Simulation summary

Ta4Ir5Zn (P4/mmm) by PET-OMat-S (machine-learned potential) -> average volume per atom 16 Å³ per atom
Sn₃SeTe₂ (P3̄m1, trigonal) by MACE-MPA-0 (machine-learned potential) -> average volume per atom 31 Å³ per atom
La6As2S (C2/m) by r2SCAN+rVV10 -> average volume per atom 30 Å³ per atom
TbAg2Si2 (I4/mmm) by SevenNet-0 (machine-learned potential) -> average volume per atom 19 Å³ per atom [observed: volume 18.29 Å³/atom (diffraction)]